Computed values

In experiments on unstrained CdS (wurtzite, zincblende), the static permittivity is 8.9 (300 K). When zinc-blende CdS in F-43m (-1.5% biaxial strain in the (111) plane) is calculated with GGA-PBE (remark: doubtful), the εs is 10.2.
In experiments on AlAgSe2 (I-42d), the volume is 23.83 Å³/atom (diffraction). We ran PET-MAD-S 1.6 (machine-learned potential) on chalcopyrite AlAgSe2 in I-42d and found that its volume per atom is 24.6 Å³/atom.
When K2TaNbO6 in C2 is calculated with GGA-PBEsol, the direction-averaged hole mass mh (harmonic mean) is 1.620 m0.
When HfSiN2O in Cc is calculated with SevenNet-0+D3(BJ) (machine-learned potential), the ΔEf is -1.93 eV atom⁻¹.
When AlB3Sb4 in C2/m is calculated with PBE+D3(BJ), the computed energy band gap is 0.00 eV.
When V2Sn2Te5 in P-3m1 is calculated with DFT-LDA (remark: doubtful: it includes the strain energy of another functional's geometry), the ΔEf is -0.08 eV atom⁻¹.
We ran PET-OMAD-S (machine-learned potential) on InScN2 in C2 and found that its volume per atom is 11.9 Å³/atom.
As measured, AlNi (Pm-3m) has a volume of 11.96 Å³/atom (diffraction). We ran vdW-DF-cx on B2 AlNi in Pm-3m and found that its volume per atom is 11.8 Å³/atom.
We ran r²SCAN on MgGe3Zn2O6 in P3m1 and found that its direction-averaged hole mass mh (harmonic mean) is 0.979 m0.
When HfNbC2 in P4/mmm is calculated with RPBE, the lowest optical phonon frequency at Γ (imaginary shown as negative) is 180.1 1/cm.
We ran revPBE on GaCuK2Br6 in Fm-3m (3 GPa) and found that its volume per atom is 27.9 Å³/atom.
Experiment gives unstrained B6O (R-3m) a volume of 7.34 Å³/atom (diffraction). We ran SCAN on B6O in R-3m (uniaxially strained by -4.5% along [0001]) and found that its volume per atom is 7.0 Å³/atom.
When NbVC in P2/m is calculated with GGA-PBE, the density of states N(E) averaged over approximately EF ± 0.2 eV is 0.411 states/eV per atom.
We ran r2SCAN+D3(BJ) on beta-SiBr4 (uniaxially strained by -1.5% along [001]) and found that its computed minimum direct band gap is 4.751 eV.
When HfSr2GeO6 in Fm-3m is calculated with GGA-PBE, the volume per atom is 12.7 Å³/atom.
We ran r2SCAN+rVV10 on CsCl-type CuZr and found that its volume per atom is 17.1 Å³/atom.